In6Cu4K (P-6m2), fixed KAu4In6 cell / r²SCAN / density of states within about 0.4 eV of the Fermi level 0.318 states/eV per atom
ordered Ba0.5Sr0.5CaSn (Pmn21) / GGA-PBEsol / longest distance from Sn to its first shell of neighbours 3.761 Å
In4SeS3 (P1), -0.75% biaxial strain in the (001) plane / HSE06@PBE / calculated band gap 1.71 eV
AsI3 (R-3) / PET-MAD-S 1.6+D3(BJ) (machine-learned potential) / volume 37.8 Å³/atom; vs measured: volume = 40.19 Å³/atom (diffraction)
Zn2MgSSe2 (P3m1) / r²SCAN / static permittivity 8.3
SnPdZr (F-43m), +1.5% biaxial strain parallel to (111) / GW (G0W0 from PBE) / calculated smallest direct gap 1.464 eV
Ni2PtCoMo4 (P4/mmm) / MACE-MPA-0 (machine-learned potential) / shear modulus (Hill average) 93.59 GPa / Young's modulus (Hill average) 250.5 GPa / elastic constant C11 330.3 GPa / elastic constant C12 241.3 GPa / elastic constant C13 196.6 GPa / elastic constant C33 391.6 GPa
hexagonal-diamond Ge / revPBE / lowest optical phonon at the zone centre (negative if imaginary) 51.77 cm⁻¹